Calculated properties

Formula, Symmetry, Functional, Average volume per atom [Å3/atom], experiment
Sr3Ru(CN)4, R3m, r2SCAN+rVV10, 17.9, -
BiMgO(BO3), Pnma, HSE06, 11.4, -
AgGe2P3, Cc, r2SCAN+rVV10, 20.7, -
SrCu4P2 (strontium copper phosphide), R-3m, r²SCAN, 15.6, -
intermetallic SrPdZn, Pnma, r²SCAN, 22.2, -
Ti3O2S4, C2/m, r²SCAN, 18.5, -
intermetallic La2Ni2Sn, Immm, r²SCAN, 22.3, -
intermetallic TlSnBi, Imm2, r²SCAN, 31.4, -
PbBiAsTe, P4/mmm, r2SCAN+rVV10, 30.1, -
Sc4H7, P-43m, r²SCAN, 9.8, -
intermetallic LiReIr4Zn2, P-6m2, GGA-PBE, 14.2, -
Sr2AlSbO6, C2/m, r²SCAN, 11.7, -
Zr3Ru3SiAs2, P-62m, r²SCAN, 16.2, -
Pb2In2Te3 (lead indium telluride), R-3m, r2SCAN+rVV10, 32.9, -
intermetallic ZrOs2, Fd-3m, r²SCAN, 16.8, ZrOs2 (P63/mmc): volume = 16.57 Å³/atom (diffraction)
Rb2NiP, P-3m1, r2SCAN+rVV10, 30.2, -
intermetallic TiGa3, I4/mmm, r²SCAN, 15.4, -
intermetallic SrGa, Cmcm, r²SCAN, 31.3, -
KSbF4, P4/nmm, r2SCAN+rVV10, 17.6, KSbF4 (Pmmn): volume = 17.86 Å³/atom (diffraction)
CoScN (cobalt scandium nitride), P4/mmm, GGA-PBEsol, 11.8, -
intermetallic Pt3Al, I4/mcm, r²SCAN, 14.8, -
Pt2SeBr2, I-4m2, r²SCAN, 25.4, -
AlVBPO8, P1, r²SCAN, 14.5, -
In3NbS2 (indium niobium sulfide), P-6m2, r2SCAN+rVV10, 22.3, -
CsSbF4, Pmmn, r2SCAN+rVV10, 25.2, CsSbF4 (Pbam): volume = 20.03 Å³/atom (diffraction)
Li2Sn2Te3 (lithium tin telluride), R-3m, r2SCAN+rVV10, 28.2, -
intermetallic PdPt2Ga6, P-3m1, GGA-PBEsol, 17.2, -
intermetallic Nb2V3Ga, R-3m, r²SCAN, 15.3, -
TaRu2B2 (tantalum ruthenium boride), P31, r²SCAN, 11.2, -
KCd4As3 (potassium cadmium arsenide), R-3m, r2SCAN+rVV10, 25.8, "volume = 25.91 Å³/atom (200 K, diffraction)"
Zr4CN3, R-3m, r²SCAN, 12.3, -
CsAlSiO4, F-43m, HSE06, 16.8, CsAlSiO4 (Pna21): volume = 16.22 Å³/atom (diffraction)